Simulation summary

Formula  Symmetry  System  expt.  Theory  Remark  Result
quaternary Heusler CrFeCoGe  F-43m  +1.6% biaxial strain in the (001) plane, other dimensions held  unstrained CrFeCoGe (F-43m): saturation moment per atom 0.7625 μB (polycrystal, 1.8 K, VSM)  r²SCAN+rVV10  -  magnetic moment 0.8 μB per atom
trigonal Cd₂Mg₄S₃Se₃  P3m1, No. 156  -  -  DFT (PBEsol)  -  electron effective mass 0.17 electron masses
monoclinic C₅H₄F₂OS₂  C2/c, No. 15  -  -  rVV10  doubtful  hole mass (harmonic mean over directions) 3.266 m_e
Ge3Si4C3  R3m  -  -  PET-OMat-S (machine-learned potential)  -  bulk modulus 107 GPa
tetragonal ZrMnPt₂  I4̄m2, No. 119  spins parallel  -  DFT-LDA  -  magnetic moment 0.9 μB per atom
hexagonal Mg₄Pt₂GaSn  P6̄m2, No. 187  +1% uniaxial strain along [1-100], other dimensions held  -  r²SCAN-L  -  calculated band gap 0.0 eV
Ge6SSe2Te3  C2/m  at 1 GPa  -  r2SCAN meta-GGA  -  calculated smallest direct gap 0.225 eV
monoclinic TiVO₄  C2/m, No. 12  -  -  CHGNet 0.3.0 (machine-learned potential)  -  volume 12 Å³ per atom
trigonal ordered Ba₀.₅Sr₀.₅SO₄  P3̄m1, No. 164  -  -  DD-r²SCANH  -  calculated band gap 9.2 eV
Ag2Cd2InGa  Pm  +1.2% biaxial strain in the (001) plane  -  PET-OMAD-S (machine-learned potential)  -  volume 20 Å³ per atom
monoclinic Ag₄CuAl₃  P2/m, No. 10  -  -  HSE06 hybrid DFT  -  formation energy 0.0 eV per atom
tetragonal ScTi₂InN  P4/mmm, No. 123  -  -  DFT (PBEsol)  -  density of states within about 0.2 eV of the Fermi level 0.866 states/eV per atom; shear modulus (Hill average) 75.04 GPa; Young's modulus (Hill average) 192.4 GPa; elastic constant C11 242.7 GPa; elastic constant C12 134.9 GPa; elastic constant C13 80.44 GPa
Ta2WMoCo8  P3m1  -  -  EAM (force field)  -  bulk modulus 192 GPa
trigonal RbNaIrF₆  P312, No. 149  -  -  HSE06 hybrid DFT  -  calculated band gap 2.1 eV
Rb2UBr6  Fm-3m  +3% biaxial strain in the (001) plane  -  DFT (PBEsol)  -  magnetic moment 0.2 μB per atom
rhombohedral PbCd₃S₃Se  R3m, No. 160  at 4 GPa  -  HSE06 hybrid DFT  -  volume 27 Å³ per atom